Calculated properties

Task: estimate the r2SCAN result for PdLi2Si2 (R-3m, no. 166).
Answer: volume 15.7 Å3/atom

Task: estimate the r2SCAN+D4 result for NbI2Br2 (P-1, no. 2).
Answer: volume 33.9 Å3/atom

Task: estimate the r2SCAN result for Ru2MgSb (Fm-3m, no. 225).
Answer: volume 15.3 Å3/atom

Task: estimate the PBE result for Cu3Ta5Si4 (Cm, no. 8).
Answer: volume 15.2 Å3/atom

Q: What does r2SCAN give for WCl4 (tungsten tetrachloride) (Cmmm, no. 65)?
A: The volume is 25.5 Å3/atom.

Task: estimate the r2SCAN result for rocksalt scandium monosulfide.
Answer: volume 17.7 Å3/atom
Experimentally, it has a volume of 17.23 Å³/atom (diffraction).

Task: estimate the r2SCAN+rVV10 result for MgTlBr3 (R-3, no. 148).
Answer: volume 31.6 Å3/atom

Q: What does r2SCANh give for LaMoN3 (R3c)?
A: The volume is 13.1 Å3/atom.

Q: What does optB86b-vdW give for ordered Te4I0.5Br0.5 (P1, no. 1)?
A: The volume is 36.0 Å3/atom.

Q: What does PBE give for FeHfTa2O8 (P2)?
A: The volume is 12.0 Å3/atom.

Q: What does HSEsol give for AlTlSe2 (I4/mcm, no. 140)?
A: The volume is 25.3 Å3/atom.

Q: What does r2SCAN give for MnCoF8 (P-1, no. 2)?
A: The volume is 11.9 Å3/atom.